## alpha-GaN
PBE+D3 results
atomic volume: 11.7 Å³/atom
experiment: volume = 11.52 Å³/atom (diffraction)

## ZrO2 (#137), at 6 GPa
DFT-PBEsol results
atomic volume: 10.8 Å³/atom
experiment: ZrO2 (P42/nmc) at ambient pressure: volume = 11.13 Å³/atom (diffraction)

## AlBiS3 (#161), at 0.5 GPa
optB88-vdW results
atomic volume: 22.0 Å³/atom

## TiZrBa2Se6 (#25)
DFT-PBE results
atomic volume: 28.0 Å³/atom

## half-Heusler NiScSb
CHGNet 0.3.0 (machine-learned potential) results
atomic volume: 19.2 Å³/atom

## V2Ti2WC5 (#160), +0.8% biaxial strain in the (0001) plane
GFN1-xTB (tight binding) results
atomic volume: 9.2 Å³/atom

## D0a AlCu3
SevenNet-0 (machine-learned potential) results
atomic volume: 12.4 Å³/atom

## GeTi3O8 (#160), +1.2% biaxial strain in the (0001) plane
GFN1-xTB (tight binding) results
atomic volume: 21.2 Å³/atom